Q: What does hybrid DFT (HSE06) give for Na<sub>2</sub>Ba<sub>2</sub>OTe<sub>2</sub> [I4/mmm]?
A: The magnetic moment per atom is 0.00 μB/atom.

Task: estimate the r²SCAN+U+rVV10 result for Li3Ag3Mn2Cl10 [C2/m] (remark: the magnetic order is undecided).
Answer: magnetic moment per atom 0.00 μB/atom

Task: estimate the DFT (r2SCAN) result for ScMoB<sub>4</sub> [P6/mmm].
Answer: magnetic moment per atom 0.00 μB/atom

Task: estimate the r²SCAN+rVV10 result for CsCl-type ZrZn.
Answer: magnetic moment per atom 0.00 μB/atom

Task: estimate the DFT-PBE result for Li5ReN4 [Pmmn].
Answer: magnetic moment per atom 0.00 μB/atom

Task: estimate the r²SCAN+rVV10 result for LiH<sub>2</sub>PO<sub>4</sub> [C2].
Answer: magnetic moment per atom 0.00 μB/atom

Task: estimate the DFT-PBE result for MgSnF<sub>6</sub> [R-3].
Answer: magnetic moment per atom 0.00 μB/atom

Task: estimate the DFT (r2SCAN) result for NiPd2O4 [Fd-3m].
Answer: magnetic moment per atom 0.00 μB/atom

Task: estimate the r²SCAN+D4 result for TaXeF<sub>7</sub> [P1].
Answer: magnetic moment per atom 0.00 μB/atom

Task: estimate the HSE06+D3 result for BaCd2I6 [P-3m1].
Answer: magnetic moment per atom 0.00 μB/atom

Task: estimate the DFT (r2SCAN) result for NaVO<sub>2</sub> [P6<sub>3</sub>/mmc].
Answer: magnetic moment per atom 0.00 μB/atom

Task: estimate the DFT-PBE result for Ti2SiO6 [P42/mnm].
Answer: magnetic moment per atom 0.00 μB/atom

Task: estimate the r²SCAN+rVV10 result for LiMn<sub>2</sub>Zn<sub>2</sub>P<sub>3</sub> [Imm2].
Answer: magnetic moment per atom 0.00 μB/atom

Task: estimate the DFT (r2SCAN) result for PaMo<sub>6</sub>S<sub>8</sub> [R-3] (remark: the magnetic order is undecided).
Answer: magnetic moment per atom 0.07 μB/atom

When BaFeO3 (cubic perovskite, Pm-3m) is measured, the saturation moment per atom is 0.7 μB (powder, in a saturating field, magnetisation).
Task: estimate the DFT (r2SCAN) result for BaFeO3 [P63mc].
Answer: magnetic moment per atom 0.00 μB/atom

Task: estimate the DFT (r2SCAN) result for Ho<sub>4</sub>Ni<sub>2</sub>InGe<sub>4</sub> [C2/m] (remark: 4f moments left out).
Answer: magnetic moment per atom 0.00 μB/atom

Task: estimate the DFT-PBE result for GaVO<sub>4</sub> [I-4].
Answer: magnetic moment per atom 0.00 μB/atom

Q: What does DFT (r2SCAN) give for YB<sub>3</sub>O<sub>6</sub> [P1]?
A: The magnetic moment per atom is 0.00 μB/atom.

Task: estimate the DFT (r2SCAN) result for Ba2MgPuO6 [Fm-3m] (remark: the magnetic order is undecided).
Answer: magnetic moment per atom 0.00 μB/atom

Q: What does HSEsol give for ZrIBr [P21/m]?
A: The magnetic moment per atom is 0.00 μB/atom.

Q: What does DFT-PBE give for NbPt<sub>3</sub> [P6<sub>3</sub>/mmc]?
A: The magnetic moment per atom is 0.00 μB/atom.

Q: What does DFT (r2SCAN) give for Sc<sub>2</sub>Co<sub>3</sub>Si [R-3m]?
A: The magnetic moment per atom is 0.44 μB/atom.

Task: estimate the r²SCAN+rVV10 result for NaHSO4 [Cc].
Answer: magnetic moment per atom 0.00 μB/atom

Q: What does DFT (r2SCAN) give for ThCo<sub>4</sub>B [P6/mmm] (remark: the magnetic order is undecided)?
A: The magnetic moment per atom is 0.57 μB/atom.